DFT results

Compound & Symmetry & Case & Functional & Volume [A^3/atom] & experimental value \\
\hline
half-Heusler CoTiSb & F-43m, #216 & uniaxial [110] strain of -2.4% & r2SCAN & 16.5 & - \\
ThSb2 & P4/nmm, #129 & - & r2SCAN & 29.8 & volume 28.97 Å³/atom (diffraction) \\
ZrCaSb2Si2 & Imm2, #44 & - & PBE & 24.2 & - \\
BiAlSc2O6 & R3, #146 & - & PET-MAD-S 1.6 (machine-learned potential) & 11.5 & - \\
Cu2Na & Fd-3m, #227 & - & PBEsol & 15.0 & - \\
IrNiRuTi & P4mm, #99 & - & PET-OMat-S (machine-learned potential) & 13.8 & - \\
CuAu-ordered AlGaAs2 & P-4m2, #115 & uniaxial [001] strain of +1% & PBE+D3(BJ) & 23.0 & - \\
NbYO4 & I-4m2, #119 & at a pressure of 4 GPa & PET-MAD-S 1.6+D3(BJ) (machine-learned potential) & 14.3 & NbYO4 (C2/c) at ambient pressure: volume 12.22 Å³/atom (diffraction) \\